Calculated properties

1. hexagonal boron nitride: rev-vdW-DF2 calculated E_gap 3.50 eV; vs expt.: band gap 6.4 eV (hexagonal, approximate)
2. rhombohedral AlGaO3 (R3m), uniaxially strained by -3% along [1-100]: PBE+D3(BJ) mean ε_trans 1.521 %
3. trigonal V2CrTa2N5 (P3m1), uniaxially strained by +1% along [0001]: PBEsol density of states within about 0.2 eV of the Fermi energy 0.253 states/eV per atom, strain energy per atom 2.310 meV atom⁻¹, uniaxial stress (tension positive) 8.113 GPa
4. CdAc4HgGe2 (R-3m): PET-OMat-S (machine-learned potential) (remark: without LO-TO splitting) highest phonon wavenumber at q = 0 (without LO–TO splitting) 108 cm^-1
5. InS (P63/mmc), on the lattice of InSe: LDA directional harmonic mean hole mass ⟨1/mh*⟩⁻¹ 0.159 m_0, G_VRH 8.72 GPa, Hill Young's modulus EH 20.15 GPa, elastic modulus C11 58.98 GPa, elastic modulus C12 13.07 GPa
6. GdYSb2 (R-3m): PBE (remark: doubtful: the average over energy may be far from the value at the Fermi level itself, and can even change the other way) density of states within about 0.2 eV of the Fermi energy 0.158 states/eV per atom, mean Fermi velocity ⟨vF⟩ 5.448 10⁵ m/s, spin polarization around the Fermi energy 2.09 %
7. CrSeO4 (C2/c): TPSS max. atomic spin moment ms 3.525 μB
8. Sn2Se3Te, sheet, on the lattice of Pt2Se3Te: vdW-DF2 density of states within about 0.2 eV of the Fermi energy 0.236 states/eV per atom
9. wurtzite InP (P63mc), at 1.5 GPa: Vashishta (force field) minimum optical phonon frequency ω_min at the Γ point (imaginary modes negative) 65.93 cm^-1
10. trigonal InB2Sb3 (P3m1): rev-vdW-DF2 (remark: doubtful: it includes the strain energy of another functional's geometry) formation energy 0.43 eV/atom
11. CoNiSi2 (P4/mmm): PBEsol density of states within about 0.2 eV of the Fermi energy 0.518 states/eV per atom
12. calcite-type chromium borate: r2SCAN minimum optical phonon frequency ω_min at the Γ point (imaginary modes negative) 272.5 cm^-1
13. rhombohedral WZr4C5 (R-3m), (0001) plane strained biaxially by -1%: LDA (VWN) density of states within about 0.2 eV of the Fermi energy 0.241 states/eV per atom
14. tetragonal ThSbS (P4/nmm): r²SCAN+SOC density of states within about 0.2 eV of the Fermi energy 0.400 states/eV per atom
15. rhombohedral InSc4N5 (R-3m), (0001) plane strained biaxially by +1.6%: PBEsol atomic volume 11.7 Å³ per atom
16. orthorhombic BiSbSeTe2 (Imm2), uniaxial ε_[100] = +2.25%, ε⊥ = 0: PBE mean NN distance 3.075 Å, shortest bond length from Sb to its first coordination sphere 2.940 Å, longest center-to-vertex distance in the Sb coordination polyhedron 3.412 Å
17. α-Zr (P63/mmc), +0.5% uniaxial strain along [0001]: PBE (remark: without LO-TO splitting) highest phonon wavenumber at q = 0 (without LO–TO splitting) 145 cm^-1
18. 2H-copper aluminum oxide (P63/mmc), uniaxially strained by -3% along [0001]: rigid-ion Morse (force field) atomic volume 9.6 Å³ per atom; vs expt.: unstrained CuAlO2 (P63/mmc): volume 9.99 Å³/atom (diffraction)
19. monoclinic HfBaGe2Cl (Cc): PBEsol density of states within about 0.2 eV of the Fermi energy 0.406 states/eV per atom
20. trigonal Mo2W2TaC5 (P3m1), under an applied pressure of 6 GPa: WC density of states within about 0.2 eV of the Fermi energy 0.281 states/eV per atom
21. orthorhombic CdCa2Sb (Amm2): LAK formation energy -0.69 eV/atom
22. rhombohedral TaSiC2 (R3m): PET-OMat-S (machine-learned potential) minimum optical phonon frequency ω_min at the Γ point (imaginary modes negative) 143.6 cm^-1
23. rhombohedral AlScIn2N4 (R3m): PBEsol formation energy -0.71 eV/atom
24. rutile vanadium dioxide, (110) plane strained biaxially by +1.5%: PBEsol (110) out-of-plane strain -0.548 %